Q: What does MACE-MPA-0 (machine-learned potential) give for CsCuTlBi [R3m]?
A: The elastic constant C44 is 9.77 GPa, the Poisson's ratio (Hill average) is 0.300, the longitudinal speed of sound in a polycrystal is 2.036 km/s, the transverse speed of sound in a polycrystal is 1.089 km/s and the elastic Debye temperature is 109.8 K.

Task: estimate the r²SCAN result for NbSi₂C₃ [#156] (at p = 3 GPa).
Answer: lattice constant a 3.141 Å, lattice constant c 16.04 Å, density 4.486 g/cm³, mean distance to the nearest neighbour 1.930 Å, shortest distance from C to its first shell of neighbours 1.879 Å and longest distance from C to its first shell of neighbours 2.065 Å

Q: What does HSE06+D3 give for XeF₂ (xenon difluoride) [#139]?
A: The calculated smallest direct gap is 4.833 eV.

Task: estimate the GGA-PBEsol result for Ba₂ZrSnO₆ [#123].
Answer: volume 14.3 Å³/atom

Q: What does GGA-PBEsol give for Mn4FePtCo4 [P4mm] (remark: doubtful: a reported test of magnetic order or of stability may not show what is said of it)?
A: The net moment is 1.86 μB/atom.

Q: What does r²SCAN give for Hf₆CrSn₂ [#189] ((10-10) plane strained biaxially by +2.4%)?
A: The density of states within about 0.2 eV of the Fermi level is 0.733 states/eV per atom, the energy relative to the unstrained cell is 5.722 meV/atom and the mean in-plane stress, positive in tension is 2.937 GPa.

Task: estimate the r²SCAN result for Ag2Sb2MnSe6 [C2/m] (on the lattice of Ag2Sb2MnS6).
Answer: net moment 0.38 μB/atom

Q: What does HSE give for Cd₆S₅Te [#146] (at p = 4.5 GPa)?
A: The lattice constant a is 7.180 Å, the lattice constant c is 20.28 Å, the density is 5.295 g/cm³, the mean distance to the nearest neighbour is 2.514 Å, the shortest distance from Cd to its first shell of neighbours is 2.478 Å and the longest distance from Cd to its first shell of neighbours is 2.736 Å.

Task: estimate the r²SCAN result for Cs₂HfF₆ (cesium hexafluorohafnate) [#225].
Answer: mean electron mass 0.49 m_e

Q: What does r²SCAN give for Cd₃Pb₂Se₃TeS [#8]?
A: The energy of formation is -0.59 eV/atom.

Task: estimate the HSE06+D3 result for C₂₄H₁₈N₆ [#2] ((010) plane strained biaxially by +2.4%).
Answer: lattice constant a 7.064 Å, lattice constant b 8.493 Å, lattice constant c 9.701 Å, density 1.322 g/cm³, mean distance to the nearest neighbour 1.153 Å and shortest distance from H to its first shell of neighbours 1.017 Å
Experimentally, C24H18N6 (P-1) has a = 6.899, b = 8.655, c = 9.67 Å (single crystal, 298 K, single-crystal X-ray diffraction, on the paper's own axes).

Task: estimate the r²SCAN result for Si₂CN₄ [#41] ((010) plane strained biaxially by -4.5%).
Answer: volume 12.2 Å³/atom